With PBE, we obtain for Ga₂S₃ (digallium trisulfide) (No. 167) a shear modulus (Hill average) of 26.91 GPa, a Young's modulus (Hill average) of 72.88 GPa, an elastic constant C11 of 137.3 GPa, an elastic constant C12 of 76.17 GPa and an elastic constant C13 of 45.38 GPa. Calculations on In₃AlGa₂As₆ (No. 157) with PET-OMat-S (machine-learned potential) yield a shear modulus (Hill average) of 29.52 GPa, a Young's modulus (Hill average) of 74.35 GPa, an elastic constant C11 of 92.29 GPa, an elastic constant C12 of 36.32 GPa, an elastic constant C13 of 23.41 GPa and an elastic constant C33 of 112.6 GPa. With EAM (force field), we obtain for CuWMoAl (No. 216) a shear modulus (Hill average) of 45.41 GPa, a Young's modulus (Hill average) of 122.7 GPa, an elastic constant C11 of 175.7 GPa, an elastic constant C12 of 118.0 GPa, an elastic constant C44 of 61.58 GPa and a Poisson's ratio (Hill average) of 0.351. With PBE, we obtain for pyrochlore lutetium hafnate (No. 227) a shear modulus (Hill average) of 98.22 GPa, a Young's modulus (Hill average) of 248.4 GPa, an elastic constant C11 of 326.2 GPa, an elastic constant C12 of 100.8 GPa and an elastic constant C44 of 89.60 GPa. With LDA, we obtain for ilmenite-type MgGeO3 (R-3) a shear modulus (Hill average) of 107.4 GPa, a Young's modulus (Hill average) of 269.7 GPa, an elastic constant C11 of 379.1 GPa, an elastic constant C12 of 139.9 GPa, an elastic constant C13 of 82.85 GPa and an elastic constant C33 of 306.1 GPa. With PET-OMat-S (machine-learned potential), we obtain for FeMoPPb (Pm) a shear modulus (Hill average) of 43.98 GPa and a Young's modulus (Hill average) of 113.4 GPa. With MACE-MPA-0 (machine-learned potential), we obtain for MoVB₂ (No. 109) a shear modulus (Hill average) of 194.5 GPa, a Young's modulus (Hill average) of 477.0 GPa, an elastic constant C11 of 561.7 GPa, an elastic constant C12 of 204.8 GPa, an elastic constant C13 of 156.0 GPa and an elastic constant C33 of 476.3 GPa. With PET-MAD-S 1.6 (machine-learned potential), we obtain for α-gallium mononitride a shear modulus (Hill average) of 109.4 GPa, a Young's modulus (Hill average) of 275.0 GPa, an elastic constant C11 of 348.3 GPa, an elastic constant C12 of 127.0 GPa, an elastic constant C13 of 92.00 GPa and an elastic constant C33 of 378.4 GPa. As measured, GaN (P63mc) has a shear modulus of 118 GPa, a Young's modulus of 295 GPa (nanoindentation), a C11 of 360.7 GPa (wurtzite, 0 K, antenna-transmission acoustic resonance), a C12 of 145 GPa (wurtzite, single crystal, bulk), a C13 of 106 GPa (single crystal, 300 K) and a C33 of 398 GPa (single crystal, 300 K).